First-principles data

According to r²SCAN, Zn3Al2S6 in R3 has a volume of 20.7 A^3/atom.
At the r2SCAN+rVV10 level, TlNdTe2 in R-3m shows a volume of 35.9 A^3/atom.
At the r²SCAN level, NaPdH2 in P4/mmm shows a volume of 10.8 A^3/atom.
According to r²SCAN, Dy2Ru2Be in Immm has a volume of 17.9 A^3/atom.
According to r²SCAN, DySiO in R-3m has a volume of 17.1 A^3/atom.
According to r2SCAN+rVV10, Hg7Cd8AuTe8Se8 in P1 has a volume of 31.2 A^3/atom.
According to r²SCAN, Li2PbSiO4 in P3121 has a volume of 11.6 A^3/atom.
According to r²SCAN, Re3Ni in P63/mmc has a volume of 13.6 A^3/atom.
According to r²SCAN, CrB-type SrSi has a volume of 27.7 A^3/atom. When it is measured, the volume is 27.64 Å³/atom (diffraction).
According to r2SCAN+rVV10, Hf2NbIn in Cmcm has a volume of 20.4 A^3/atom.
According to r2SCAN+rVV10, LaNiI in P-3m1 has a volume of 29.4 A^3/atom.
At the r2SCAN+rVV10 level, Li2InAlS4 in I-4 shows a volume of 21.0 A^3/atom.
According to r²SCAN, Ti2TaMo2 in R-3m has a volume of 16.4 A^3/atom.
According to r²SCAN, wurtz-stannite Ag2CdGeS4 has a volume of 23.0 A^3/atom.
According to r²SCAN, Ga3TeS3 in I-43m has a volume of 20.4 A^3/atom.
At the rev-vdW-DF2 level, γ-InSe shows a volume of 29.8 A^3/atom.
According to r²SCAN, Mo8Zn56N in F-43m (no spin) has a volume of 14.2 A^3/atom.
At the r2SCAN+rVV10 level, Ca2GaGeN in P21/m shows a volume of 19.9 A^3/atom.
At the r²SCAN level, GaAl3Sb4 in P-43m shows a volume of 29.3 A^3/atom.
According to rev-vdW-DF2, InGeSe3 in P-31m has a volume of 25.9 A^3/atom.
At the r²SCAN level, Be in P63/mmc (no spin) shows a volume of 7.9 A^3/atom. Measurements on Be (P63/mmc) find a volume of 8.11 Å³/atom (diffraction).
At the r²SCAN level, LaSn2 in Cmmm shows a volume of 29.7 A^3/atom.
According to r2SCAN+rVV10, BaLaBi2S6 in P21/c has a volume of 25.6 A^3/atom.
According to r²SCAN, CuBi2As in P4/mmm has a volume of 24.5 A^3/atom.
According to HSE, BiSc12Al11N24 in Pm has a volume of 12.5 A^3/atom.
According to r2SCAN+rVV10, YRuAl in Pnma has a volume of 18.8 A^3/atom.
At the r²SCAN level, Ca2HfO4 in Pbam shows a volume of 13.1 A^3/atom.
According to HSE, NiTiTeO6 in P42nm has a volume of 10.7 A^3/atom.
At the r²SCAN level, C14 ZrFe2 shows a volume of 15.0 A^3/atom. In experiments on ZrFe2 (Fd-3m), the volume is 14.83 Å³/atom (diffraction).
At the r²SCAN level, HfTe4 in P4/mcc shows a volume of 32.3 A^3/atom.
At the r2SCANh level, Cd7Si8SbAs4P12 in P1 shows a volume of 22.0 A^3/atom.
According to r²SCAN, U2O2Se in P-3m1 has a volume of 18.8 A^3/atom.